DFT results

| compound | symmetry | system | experiment | functional | remark | result |
|---|---|---|---|---|---|---|
| tetragonal BiThNSe2 | No. 129 | - | - | HSE06 | - | calculated E_g^dir 1.04 eV; density 8.15 g cm⁻³; energy relative to competing phases 17 meV/atom |
| hexagonal SrAgAs | No. 194 | temperature: 300, grain: 50 | - | r2SCAN+rVV10 | - | largest principal value of the r2SCAN BTE lattice thermal conductivity tensor at 300 K 2.96 W/m·K; average lattice thermal conductivity κ_L at 300 K without isotope scattering (Boltzmann transport equation, r2SCAN) 2.74 W/m·K; fractional four-phonon contribution to the inverse lifetime of heat-carrying phonons at 300 K from Boltzmann transport theory at the r2SCAN level 13.1 %; mean free path above which phonons carry half of the heat at 300 K (Boltzmann transport, r²SCAN) 18.2 nm; phononic thermal conductivity κ_ph parallel to the crystallographic a axis at 300 K from the BTE at the r2SCAN level 2.96 W/m·K; component of the lattice thermal conductivity tensor along b at 300 K (DFT-r2SCAN, BTE) 2.96 W/m·K |
| Na2LiCl2 | P-3m1 | (01-13) surface | - | r2SCAN+rVV10 | perhaps lowered by a distortion | E_surf 0.27 J m⁻² |
| tetragonal Sc2TiCN2 | No. 139 | - | - | r²SCAN | - | net spin moment 0.00 μ_B/atom |
| cubic Sr3SnS4 | No. 217 | - | - | r²SCAN | - | bulk modulus B 45 GPa |
| ZnSc8Ti9N18 | C2/m | - | - | r²SCAN | - | visible light transmittance of a film 10 nm thick 68 %; power reflection coefficient at 633 nm 13 %; difference in reflectivity between polarization directions at a wavelength of 633 nm 11 points; imaginary part of the interband dielectric function averaged over 800–2500 nm 5.6; ⟨σ_abs⟩/V over the 700–1350 nm band for a small sphere in H₂O 22.9 μm² per μm³; ⟨σ_abs⟩/V over the 400–700 nm band for a small sphere in H₂O 15.0 μm² per μm³ |
| tetragonal Cu4AlS5 | No. 82 | - | - | r²SCAN | - | modulus of elasticity in shear 25 GPa; elastic modulus (E) 70 GPa |
| tetragonal Y3Bi2Te3 | No. 129 | - | - | r2SCAN+rVV10 | - | density 7.42 g cm⁻³; energy relative to competing phases 32 meV/atom; cohesive energy E_c 4.52 eV/atom; density of states at the Fermi energy 0.29 per eV per atom |
| tetragonal beryllium dibromide | No. 137 | - | BeBr2 (Ibam): cohesive energy 3.181 eV per atom; BeBr2 (orthorhombic, Ibam): density 3.465 g/cm³ (298 K) | r2SCAN+rVV10 | - | density 3.95 g cm⁻³; energy relative to competing phases 18 meV/atom; cohesive energy E_c 3.40 eV/atom |
| tetragonal Na4Cu2GeSbS2 | No. 139 | - | - | vdW-DF3-opt2 | - | cell volume per atom 19.9 Å^3/atom |
| monoclinic strontium nickelate | No. 12 | - | - | r2SCAN+U+rVV10 | - | modulus of elasticity in shear 54 GPa; elastic modulus (E) 141 GPa |
| Li4SnC4 | P-3m1 | - | - | r²SCAN | - | formation energy per atom -0.16 eV/atom |
| orthorhombic RbAuO2 | No. 47 | (100) surface | - | r²SCAN | may be polar | E_surf 0.96 J m⁻² |
| tetragonal Hg2GeTe4 | No. 82 | temperature: 300 | thermal conductivity 1 W/(m K) (polycrystal, 323 K, less the electrons' part) | r²SCAN | - | largest principal value of the r2SCAN BTE lattice thermal conductivity tensor at 300 K 1.18 W/m·K; average lattice thermal conductivity κ_L at 300 K without isotope scattering (Boltzmann transport equation, r2SCAN) 1.06 W/m·K; fractional four-phonon contribution to the inverse lifetime of heat-carrying phonons at 300 K from Boltzmann transport theory at the r2SCAN level 15.8 %; mean free path above which phonons carry half of the heat at 300 K (Boltzmann transport, r²SCAN) 67.0 nm; phononic thermal conductivity κ_ph parallel to the crystallographic a axis at 300 K from the BTE at the r2SCAN level 1.18 W/m·K; component of the lattice thermal conductivity tensor along b at 300 K (DFT-r2SCAN, BTE) 1.18 W/m·K |
| tetragonal Cu2ZnAl | No. 123 | - | - | r²SCAN | - | net spin moment 0.00 μ_B/atom |
| orthorhombic lanthanum oxysulphide | No. 38 | - | La2O2S (P-3m1): volume 19.70 Å³/atom (diffraction) | r²SCAN | - | cell volume per atom 21.0 Å^3/atom |
| orthorhombic Mg2Si5O12 | No. 46 | - | - | r²SCAN | - | high-frequency dielectric constant 2.22; min. optical phonon freq. (Γ point) 30 cm-1; highest zone-centre phonon wavenumber with the longitudinal-optical (LO) correction 1274 cm-1 |
| In2BiTe | P4/mmm | spin-orbit: if heavy | - | the bands' velocities (r2SCAN, with PBEsol's spin-orbit correction) | - | ħω_p (r2SCAN, incl. any SOC correction) 5.57 eV |
| orthorhombic TiV3B4 | No. 25 | - | - | GGA-PBEsol | - | bulk modulus B 269 GPa |
| monoclinic LiBa3CeMgCd4As7 | No. 6 | - | - | r²SCAN | - | net spin moment 0.00 μ_B/atom |
| orthorhombic CaLa(O2)2F | No. 63 | - | - | r²SCAN | - | net spin moment 0.00 μ_B/atom |
| monoclinic Sr2Bi2ZnTi3O12 | No. 5 | (112) surface | - | r²SCAN | - | E_surf 0.99 J m⁻² |
| tetragonal ZrSn2O6 | No. 136 | - | - | r²SCAN | - | density 6.33 g cm⁻³; energy relative to competing phases 47 meV/atom; cohesive energy E_c 5.70 eV/atom |
| monoclinic Bi2AsS2 | No. 12 | - | - | rev-vdW-DF2 | - | density 7.16 g cm⁻³; energy relative to competing phases 22 meV/atom |
| rock-salt columbium carbide | No. 225 | - | superconducting temperature 10.1 K (NaCl type) | isotropic Eliashberg theory in r2SCAN | - | superconducting transition temperature from isotropic Eliashberg theory 16.3 K |
| tetragonal AuGaTe2 | No. 122 | (110) surface | - | r²SCAN | - | E_surf 0.21 J m⁻² |
| ZrNiBi | F-43m | - | - | Ziman's formula (on r2SCAN's electron-phonon coupling, with PBEsol's spin-orbit correction) | - | (1/ρ)(dρ/dT) of the phonon-limited resistivity at 300 K in r2SCAN with any SOC correction 0.347 % per K |
| tetragonal CaLaY2Te4 | No. 123 | - | - | r2SCAN+rVV10 | - | density 5.84 g cm⁻³; energy relative to competing phases 56 meV/atom; cohesive energy E_c 4.82 eV/atom; density of states at the Fermi energy 0.49 per eV per atom |
| La2Ti4O11 | P63/m | - | - | HSE06, on the structure from r2SCAN, of the electrons alone, at long wavelengths | - | HSE06 birefringence 0.057; n_HSE06 2.354 |
| hexagonal ScTiB4 | No. 191 | (11-24) surface | - | r²SCAN | - | work function φ 3.94 eV |
| tetragonal Cu6AgZn6 | No. 139 | - | - | r²SCAN | - | square root of the Fermi-surface average of v_F² 12.21 10⁵ m/s |
| Pt2ThSe4 | P42/mmc | - | - | r²SCAN | - | net spin moment 0.00 μ_B/atom |